MS0 predicts that a Sr dopant on a Ca site (Sr_Ca) in rhombohedral Ca2PtRh3 (No. 166) (1 of 8 replaced) has a N(E) within ~0.4 eV of EF of 0.738 states/eV per atom. GGA-PBEsol gives a neutral Ni vacancy (site 2 of 3) in Ca2Ni4ZnP3 (P-4m2) (30-atom cell, from the pure elements) a formation enthalpy of 1.3 eV. LDA predicts that tetragonal AgCu3 (No. 123) has a N(E) within ~0.4 eV of EF of 0.287 states/eV per atom. rev-vdW-DF2 gives hexagonal Cu2SnSr(10-10) (No. 194) (7.6 Å thick) a work function φ of 3.5 eV. LDA predicts that hexagonal KSbSr(10-10) (No. 194) (15.0 Å thick) (remark: doubtful: it includes the strain energy of another functional's geometry) has a surface formation energy of 0.9 J m-2. r2SCAN+SOC predicts that Li substituting for Mg (site 1 of 2) in Ba5SrMg4 (P4/mmm) (1 in 16) has a N(E) within ~0.4 eV of EF of 1.030 states/eV per atom. HSE06+BSE predicts that a sheet of rhombohedral HNbS2 (No. 160) (layer count 1) has an Eb^exc of the direct-exciton ground state of 0.704 eV and a first bright exciton energy EX of 3.002 eV. GGA-PBEsol gives AlGaSeSTe (Cc) a median ħω of optical transitions of 4.986 eV and a ΔH_mix relative to Ga2SeSTe (Cc) and Al2SeSTe (Cc) of 8.551 meV atom⁻¹. LAK gives tetradymite-type Sb2SeTe2 a calculated largest spacing between adjacent energy levels near the Fermi level of 0.265 eV and a calculated electronic gap between occupied and empty levels of 0.265 eV. Experiment gives it a band gap of 0.34 eV (296 K, optical transmission). r2SCAN+rVV10 predicts that tetragonal B2CNi2Sc(100) (No. 139) (5.0 Å thick) has a N(E) within ~0.2 eV of EF of 0.618 states/eV per atom. TPSS gives Mn3CrGa2 (Amm2) a N(E) within ~0.4 eV of EF of 0.870 states/eV per atom. LDA gives orthorhombic Au2La2Ni3Pd2 (No. 42) a calculated band gap Eg of 0.0 eV. HSE gives a (11-20) film of PtTeY2 (thickness: approx. 10 Å, indexing: ordered cell) a N(E) within ~0.2 eV of EF of 0.434 states/eV per atom. GGA-PBEsol predicts that the (100) surface of Pt4Cu3Al (C2/m) (3.9 Å film) has a N(E) within ~0.2 eV of EF of 0.549 states/eV per atom. SOGGA gives orthorhombic CuMnRbTe2 (No. 44) a highest spin moment of any atom of 3.931 μ_B. GGA-PBEsol predicts that a neutral S vacancy defect (v_S) (site 4 of 4) in monoclinic Mg4Pb4S7Se (No. 12) (supercell size: 32 atoms, reference: pure elements) has a formation enthalpy of 2.6 eV. PET-OMat-S+D3(BJ) (machine-learned potential) predicts that SrSi7P10 (P1) has an incompressibility of 57 GPa. rVV10 gives a C dopant on a N site (C_N) (next to 6 W) in hexagonal MoN3W2 (No. 187) (1 of 12 replaced) a N(E) within ~0.4 eV of EF of 0.497 states/eV per atom. GGA-PBEsol gives tetragonal Mo5Nb4Ta(110) (No. 123) (9.0 Å thick) a work function φ of 4.5 eV. GGA-PBEsol gives monoclinic Co2Ni2Ru(100) (No. 12) (3.6 Å thick) a surface formation energy of 2.7 J m-2. PBEsol+D3(BJ) gives the (100) surface of SrCa4S5 (C2/m) (17.5 Å film) a calculated smallest direct gap of 1.449 eV. GGA-PBEsol gives perovskite CdO3Sn(100) (8.4 Å thick) a surface formation energy of 1.2 J m-2. EAM (force field) gives monoclinic CoNi3Pt2 (No. 8) an incompressibility of 200 GPa. r²SCAN predicts that orthorhombic Cd3STe3Zn (No. 38) has a volume of 31 A^3/atom. GGA-PBEsol predicts that a neutral native Ni interstitial (Ni_i) in cubic NiSn2 (No. 225) (supercell size: 24 atoms) has a N(E) within ~0.4 eV of EF of 0.436 states/eV per atom. PET-MAD-S 1.6 (machine-learned potential) gives orthorhombic MoRhTi3(001) (No. 63) (4.4 Å thick) a surface formation energy of 2.3 J m-2. r2SCAN+D3(BJ) gives ZrF4 (Ccce) a calculated smallest direct gap of 6.280 eV. HSE predicts that orthorhombic HgSe2Tl2 (No. 55) has a volume of 34 A^3/atom. PET-MAD-S 1.6 (machine-learned potential) predicts that tetragonal AuPtTi(110) (No. 107) (7.1 Å thick) has a surface formation energy of 1.5 J m-2. r²SCAN predicts that a neutral N vacancy defect (v_N) (next to 4 Hf and 2 Ti) in orthorhombic Hf3N2Ti (No. 38) (supercell size: 24 atoms) has a mean outward relaxation of the nearest neighbours around the defect of 0.041 Å and a max. displacement of host atoms of 0.111 Å. HSE predicts that monoclinic Ag2Al(010) (No. 8) (8.7 Å thick) has a calculated band gap Eg of 0.0 eV. SCAN predicts that monoclinic CdLi2Se2SiTe2 (No. 5) has a ΔH_mix relative to Li2CdSiSe4 (I-42m) and Li2CdSiTe4 (I-42m) of 5.086 meV atom⁻¹.